Computed values

* rutile titania (space group P4_2/mnm): r2SCANh calculated band gap 3.02 eV [observed: band gap 3.0 eV (rutile, direct)]
* Au2BrI (space group Amm2), +2% biaxial strain in the (010) plane, other dimensions held: PBE+D3(BJ) (remark: doubtful) E_strain 7.094 meV atom⁻¹
* HoCoCd2Ga3 (space group P-4m2), -3% biaxial strain in the (001) plane: DFT (PBE) a 4.233 Å, unit cell dimension c 7.404 Å, mass density 8.236 g/cm3, average nearest-neighbor distance 2.668 Å, d_min(Cd–first shell) 2.594 Å, longest Cd bond length in the first coordination shell 3.054 Å
* cubic germanium monosulfide (space group Fm-3m): DFT (PBE) ΔH_f -0.22 eV/atom [observed: GeS (orthorhombic, Pnma): formation enthalpy -69 kJ/mol, or -0.358 eV/atom]
* InGaSeTe (space group R3m): r2SCAN+D3(BJ) ΔH_f -0.47 eV/atom
* cerium monoxide (CeO) (space group R3m), at 3 GPa: PBE+D3(BJ) (remark: not the ground state) net spin moment 0.08 μB/atom
* SiGeC2 (space group P-6m2), -2.25% biaxial strain in the (10-10) plane: rev-vdW-DF2 (remark: doubtful) lowest optical phonon frequency at Γ (imaginary shown as negative) 39.82 cm^-1
* Zn2SnGeO6 (space group R3), +2% biaxial strain in the (0001) plane: rigid-ion Morse (force field) volume per atom 10.7 Å³/atom
* cuprous selenide (Cu2Se) (space group Pn-3m), at 1.5 GPa: DFT (PBEsol) volume per atom 22.2 Å³/atom [observed: Cu2Se (F-43m) at ambient pressure: volume 16.60 Å³/atom (diffraction)]
* rock-salt silicon carbide, +2% biaxial strain in the (001) plane: DFT (PBEsol) mass density 3.949 g/cm3, average nearest-neighbor distance 1.989 Å, d_min(Si–first shell) 1.989 Å, longest Si bond length in the first coordination shell 2.059 Å, strain component in the direction normal to (001) -1.478 % [observed: unstrained SiC (phase not stated): density 3.16 g/cm³]
* CrNbS4 (space group P-6m2), -2.4% biaxial strain in the (0001) plane: DFT (PBE) (remark: doubtful) density of states N(E) averaged over approximately E_F ± 0.2 eV 0.424 states/eV per atom
* cuprite-type silver(I) oxide (space group Pn-3m): rev-vdW-DF2 C11 80.59 GPa, C12 78.60 GPa, C44 -0.87 GPa
* SnSiO4 (space group P2), +0.75% uniaxial strain along [010]: HSE06@PBE calculated band gap 4.54 eV
* Mg4Sb2Se (space group P4/mmm): DFT (PBEsol) ΔH_f -0.34 eV/atom
* TiSi2O6 (space group C2): SevenNet-l3i5+D3(BJ) (machine-learned potential) ΔH_f -2.85 eV/atom
* WMo2N3 (space group P-3m1), -1.6% biaxial strain in the (0001) plane: DFT (PBEsol) volume per atom 9.6 Å³/atom